Calculations on the Pt-Ni-Al compound Pt2NiAl (Fm-3m) with DFT-r2SCAN yield a ΔHf of -0.63 eV/atom. With DFT-r2SCAN, we obtain for Ge1 Si1 V1 (P3212) a ΔHf of -0.26 eV/atom. With DFT-r2SCAN, we obtain for the Co-Os-Ir compound CoOsIr (Ama2) a ΔHf of 0.08 eV/atom. Calculations on ScTi2CuB4 (scandium titanium copper boride) (Pmm2) with DFT-r2SCAN yield a ΔHf of -0.78 eV/atom. With DFT-HSE06, we obtain for PbLuAgF6 (lead lutetium silver fluoride) (P312) a ΔHf of -2.89 eV/atom. Calculations on Bi3 La1 O4 Te2 (Cmcm) with r2SCAN+D4 yield a ΔHf of -1.58 eV/atom. Calculations on SrSc2ThO6 (strontium scandium thorium oxide) (Pmc21) with DFT-r2SCAN yield a ΔHf of -3.79 eV/atom. With DFT-r2SCAN, we obtain for Ca2MnOsO6 (calcium manganese osmium oxide) (P21/m) a ΔHf of -2.32 eV/atom. Calculations on CoSc7I12 (cobalt scandium iodide) (R-3) with r2SCAN+U+rVV10 yield a ΔHf of -1.20 eV/atom. With vdW-DF-cx, we obtain for Cl1 S1 Sm1 (Pmmn) a ΔHf of -2.26 eV/atom. Calculations on Y2CoGe4 (Amm2) with DFT-r2SCAN yield a ΔHf of -0.65 eV/atom. Calculations on Br1 Gd1 I2 (C2/m) with r2SCAN+rVV10 yield a ΔHf of -1.75 eV/atom. With r2SCAN+rVV10, we obtain for Li2CuAs (lithium copper arsenide) (F-43m) a ΔHf of -0.54 eV/atom. Experiment gives B1 F4 Li1 (P3121) a formation enthalpy of -1839 kJ/mol, or -3.176 eV/atom (298 K, reaction calorimetry). With DFT-PBE, we obtain for B1 F4 Li1 (P3121) a ΔHf of -2.97 eV/atom. Calculations on Sr2NiScO6 (strontium nickel scandium oxide) (Fm-3m) with r2SCAN+U yield a ΔHf of -2.50 eV/atom. With DFT-r2SCAN, we obtain for RbKCl2 (Fm-3m) a ΔHf of -2.19 eV/atom. With r2SCAN+rVV10, we obtain for Ac2 I1 K3 Te4 (P21/m) a ΔHf of -1.66 eV/atom. As measured, TaSi2 (hexagonal, P6222) has a formation enthalpy of -119.3 kJ/mol. Calculations on TaSi2 (tantalum silicide) (Cmcm) with r2SCAN+rVV10 yield a ΔHf of -0.27 eV/atom. Calculations on LaBiTe3 (R3m) with rev-vdW-DF2 yield a ΔHf of -0.83 eV/atom. With r2SCAN+U, we obtain for BeMnF4 (beryllium manganese fluoride) (Cmcm) a ΔHf of -3.21 eV/atom. With r2SCAN+U, we obtain for PbCrF4 (lead chromium fluoride) (P4/mbm) a ΔHf of -2.63 eV/atom. Calculations on F1 K1 O2 Pb1 (P4/mbm) with DFT-r2SCAN yield a ΔHf of -1.64 eV/atom. With DFT-PBE, we obtain for Ag2NiO2 (C2/m) a ΔHf of -0.42 eV/atom. With DFT-r2SCAN, we obtain for FeVS2 (iron vanadium sulfide) (P-3m1) a ΔHf of -0.87 eV/atom. With DFT-r2SCAN, we obtain for Sr2Ir2Sn (C2/c) a ΔHf of -0.55 eV/atom. Calculations on As1 Mo1 O9 Si2 (Ccce) with r2SCAN+U yield a ΔHf of -2.31 eV/atom. With DFT-r2SCAN, we obtain for SrMg2FeH8 (P-3m1) (no spin) a ΔHf of -0.43 eV/atom. Experimentally, KH2AsO4 (I-42d) has a formation enthalpy of -271.2 kcal/mol (298 K). Calculations on orthorhombic KH2AsO4 with DFT-r2SCAN yield a ΔHf of -1.47 eV/atom. With DFT-r2SCAN, we obtain for Li2SrGe2 (lithium strontium germanide) (I4/mmm) a ΔHf of -0.51 eV/atom. Calculations on (HClO)(Cl2O) (P21) with r2SCAN+D4 yield a ΔHf of -0.12 eV/atom. Calculations on Tl2MgF4 (thallium magnesium fluoride) (I4/mmm) with DFT-HSE06 yield a ΔHf of -2.59 eV/atom. Calculations on Ca2 Cl5 Ge2 I1 (P-3m1) with r2SCAN+rVV10 yield a ΔHf of -1.83 eV/atom.